Calculated properties

ZrTaC2 in R-3m, +4.5% shear deformation between [1-100] and [0001] / PW91 / density of states within about 0.2 eV of the Fermi energy: 0.279 states/eV per atom / Fermi velocity averaged over the Fermi surface: 7.209 10⁵ m/s
ZnB4In in Pmmm / DFT-r2SCAN / density of states within about 0.2 eV of the Fermi energy: 0.143 states/eV per atom
delafossite CuAlO2 in R-3m / DFT-r2SCAN / mass per unit volume: 5.137 g/cm3 / mean nearest-neighbour distance: 1.875 angstrom / lattice parameter along the a axis: 2.843 angstrom / c-axis length: 16.97 angstrom / minimum distance from Cu to any other atom: 1.866 angstrom; vs expt.: density = 5.104 g/cm³ (rhombohedral, X-ray), a = 2.86 Å (delafossite)
InGa5AlSb7 in R3m, +2.4% biaxial strain in the (10-10) plane / DFT-PBE / strain energy per atom: 9.378 meV atom⁻¹ / ⟨σ∥⟩ (tension positive): 2.004 GPa
bcc Na / DFT-PBEsol / volume: 36.3 Å3/atom; vs expt.: volume = 39.49 Å³/atom (293 K, diffraction)
ZrTiN2 in P4/mmm / PET-OMat-S (machine-learned potential) / heat of formation: -1.73 eV atom⁻¹
KGeI3 in R3m / DFT-PBEsol / heat of formation: -0.93 eV atom⁻¹
PbSrTi2O6 in P4/mmm, at 10 GPa / DFT-HSE06 / calculated Eg^dir: 2.710 eV
rock-salt HfN in Fm-3m, uniaxial strain ε = -1% along [001] / RPBE / volume: 11.9 Å3/atom; vs expt.: unstrained HfN (Fm-3m): volume = 11.53 Å³/atom (diffraction)
h-BN in P63/mmc, uniaxial strain ε = -2.4% along [1-100] / GW (G0W0@PBE) / calculated energy band gap: 5.24 eV; vs expt.: unstrained BN (hexagonal, P63/mmc): band gap = 6.4 eV (approximate)
argutite (GeO2) / HSE06@PBE / calculated energy band gap: 3.76 eV; vs expt.: band gap = 4.68 eV (rutile, 10 K, optical absorption)
Bi2O2Se in I4/mmm, +3.6% biaxial strain in the (110) plane, other dimensions held / DFT-PBEsol / calculated Eg^dir: 1.008 eV
PtAg2Cu3 in Cm, +3% shear deformation between [001] and [010] / DFT-PBEsol / density of states within about 0.2 eV of the Fermi energy: 0.316 states/eV per atom / strain energy per atom: 2.475 meV atom⁻¹ / shear stress: 1.893 GPa
Pb3HfTi2O9 in Pmm2 / DFT-PBEsol (remark: doubtful) / average electron effective mass: 1.12 m_0
Al4SbP3 in P-43m / GW (G0W0@PBE) / calculated Eg^dir: 1.164 eV
Ba2ZrTiO6 in P4mm, starting from the monoclinic Cm structure / DFT-PBE (remark: doubtful: it includes the strain energy of another functional's geometry) / heat of formation: -3.17 eV atom⁻¹